DFT results

Experimentally, Ru2Si3 (Pbcn) has a volume of 13.45 Å³/atom (diffraction). When orthorhombic ruthenium sesquisilicide is calculated with HSEsol, the atomic volume is 13.3 Å³/atom.
We ran vdW-DF2 on kosmochlor (NaCrSi2O6) and found that its G_iso is 70.8 GPa, its Young's modulus (isotropic average) is 177 GPa, its orientation-averaged Poisson's ratio is 0.247, its C11 is 205 GPa, its C12 is 81.1 GPa and its C13 is 52.1 GPa.
In experiments on CsBr (Pm-3m), the Debye temperature is 149 K (CsCl structure, 298 K, from elastic constants, from room-temperature elastic constants). We ran r2SCAN0 on CsCl-type CsBr (space group Pm-3m) and found that its Debye temperature (ΘD) is 142 K.
When CsTbCdSe3 (Cmcm) is measured, the band gap is 2.6 eV (single crystal, (001) face). We ran MS2 on CsTbCdSe3 (space group Cmcm) (remark: 4f levels left out) and found that its calculated bandgap energy is 2.54 eV.
In the lab, TiNiSn (F-43m) shows a Debye temperature of 417 K (calorimetric, low-temperature specific heat). We ran revPBE+D3 on half-Heusler titanium nickel tin and found that its vL is 5.70 km/s, its transverse sound velocity vt is 3.21 km/s and its Debye temperature (ΘD) is 415 K.
Experimentally, SbO2 (Pna21) has a = 5.434, b = 4.809, c = 11.779 Å (diffraction, on the paper's own axes). We ran r2SCAN0 on alpha-antimony tetroxide and found that its a-axis lattice constant is 5.407 Å, its lattice parameter b is 4.802 Å and its cell parameter along the c axis is 11.769 Å.
Experimentally, RbPb2Br5 (I4/mcm) has an optical gap of 3.42 eV (polarized optical absorption edge). When RbPb2Br5 (space group #140) (on the r2SCAN+rVV10 structure) is calculated with r2SCANh, the calculated bandgap energy is 3.93 eV.
When GdPt (space group Pnma) is calculated with LAK, the site-resolved spin magnetic moment of Gd is 7.14 μB.
As measured, KBr (Fm-3m) has an optical gap of 6.7 eV (lowest absorption peak). When rocksalt potassium bromide (space group #225) (on the r2SCAN+rVV10 structure) is calculated with PBE0, the calculated direct gap Eg^dir is 6.40 eV.
In the lab, MgO (Fm-3m) shows a band gap of 7.5 eV (cubic). When magnesium oxide (MgO) is calculated with r²SCAN, the calculated direct gap Eg^dir is 5.73 eV.
In experiments on AlP (F-43m), the zone-centre TO phonon is 439 cm⁻¹ (sphalerite, 298 K). We ran RPBE on zincblende aluminum phosphide (space group #216) (remark: without LO-TO splitting) and found that its highest Γ-point phonon frequency is 420 cm-1.
We ran revPBE on Ba2GaSe4 (space group P21/c) and found that its formation energy is -1.41 eV/atom.